First-principles data

GGA-PBE gives MoLa₂SbS₂ [No. 115] a ΔE_f of -1.05 eV/atom.
DFT-LDA gives WSTe [No. 160] a ΔE_f of -0.49 eV/atom.
r²SCAN gives ordered ZnS₀.₅Se₀.₅ [No. 156] a unit cell dimension a of 3.905 Å, a lattice constant c of 25.58 Å, a mass per unit volume of 4.753 g/cm³ and an avg. NN distance r_NN of 2.367 Å.
HSE03 predicts that InGa3AlP5 [R3m] (+0.75% biaxial strain in the (0001) plane) has a calculated lowest direct bandgap of 1.816 eV.
PET-OMat-S+D3(BJ) (machine-learned potential) gives SnSi7C8 [Cm] a bulk elastic modulus of 202 GPa.
Experiment gives BiI (C2/m) a band gap of 0.09 eV (ARPES). optB88-vdW gives bismuth monoiodide [No. 225] a calculated band gap of 0.00 eV.
Experimentally, unstrained Pb2ScNbO6 (alloy, Pm-3m) has a band gap of 3.2 eV (optical absorption edge). GGA-PBEsol predicts that lead scandium niobate [No. 38] (+1.5% uniaxial strain along [100], other dimensions held) has a calculated band gap of 2.74 eV.
Measurements on SrHfO3 (Pm-3m) find a band gap of 6.1 eV (cubic perovskite). WC gives cubic strontium hafnate [No. 221] a calculated band gap of 3.71 eV.
rSCAN gives a two-dimensional (2D) nanosheet of FeCrBr₆ (-0.8% biaxial strain in its plane) (remark: not the ground state) an ionisation energy of 6.99 eV.
vdW-DF-cx gives ordered PbI₀.₂₅Cl₁.₇₅ [No. 6] (remark: doubtful) an effective mass of electrons of 0.63 m_0.
vdW-DF-cx predicts that B4 magnesium selenide has an average volume per atom of 27.0 A^3/atom.
GGA-PBE predicts that a two-dimensional (2D) nanosheet of TiZrHfSe₆ (-1.2% biaxial strain in its plane) (remark: doubtful) has an electron work function of 5.27 eV.
PET-OMat-S (machine-learned potential) predicts that TiBrCl [No. 216] has an average volume per atom of 22.8 A^3/atom.
GGA-PBEsol gives Ca2CeWS6 [P4/mmm] a near-E_F spin polarization of 11.28 %.
MACE-MPA-0 (machine-learned potential) predicts that TaNiO₄ [No. 65] has an average volume per atom of 11.5 A^3/atom.
AM05 gives PtRbCsI₆ [No. 216] an effective mass of electrons of 0.38 m_0.
PET-OMAD-S (machine-learned potential) gives WSnO₅ [No. 6] (remark: without LO-TO splitting) a highest phonon wavenumber at q = 0 (without LO–TO splitting) of 873 cm-1.
MACE-MPA-0 (machine-learned potential) predicts that NdAu2Ge2 [I4/mmm] has a ΔE_f of -0.54 eV/atom.
GGA-PBEsol gives ordered Sc₀.₆Al₀.₄N [No. 166] (+3% shear strain between [1-100] and [0001]) an effective mass of electrons of 0.32 m_0.
PET-MAD-S 1.6 (machine-learned potential) predicts that VMgAsO₆ [No. 8] (-0.75% uniaxial strain along [001]) has an average volume per atom of 12.3 A^3/atom.
GFN1-xTB (tight binding) predicts that ordered WS₀.₇₅Se₁.₂₅ [No. 156] (+3% biaxial strain in the (0001) plane) has an average volume per atom of 19.0 A^3/atom.
DFT-LDA predicts that GaBNP [No. 187] has a ⟨v_F⟩ of 2.912 10⁵ m/s.
In the lab, TlBr (Pm-3m) shows a smallest direct gap of 3.05 eV (optical). MS2 gives CsCl-type thallium(I) bromide [No. 221] a calculated lowest direct bandgap of 1.930 eV.
WC gives Sr₃P₄ [No. 43] an effective mass of electrons of 0.69 m_0.
GGA-PBE predicts that Zn₁₁Cd [No. 25] (-0.5% biaxial strain in the (100) plane) has an average volume per atom of 15.6 A^3/atom.
PBE+D3(BJ) predicts that Al2SeS [Cm] has an average volume per atom of 23.0 A^3/atom.
GGA-PBEsol predicts that ZnMgGe₂O₄ [No. 6] (Pm order with 50% unlike pairs) has a calculated band gap of 1.74 eV.
GGA-PBE predicts that ZrHf₂CN₂ [No. 5] (+2.4% biaxial strain in the (001) plane) has an average volume per atom of 12.5 A^3/atom.
r2SCAN+rVV10 gives TaWS₃Se [No. 156] an average DOS within approximately ±0.2 eV of the Fermi level of 0.404 states/eV per atom.
In the lab, SrBi2Ta2O9 (I4/mmm) at ambient pressure shows a volume of 13.85 Å³/atom (diffraction). GGA-PBEsol gives tetragonal SBT (at 6 GPa) an average volume per atom of 12.8 A^3/atom.
SevenNet-l3i5 (machine-learned potential) predicts that Cd5S4Se [C2/m] has a frequency of the lowest Γ-point optical mode (negative values denote imaginary frequencies) of 48.37 cm-1.
HSE03 predicts that HfGeSi₄N₈ [No. 6] has a calculated band gap of 3.90 eV.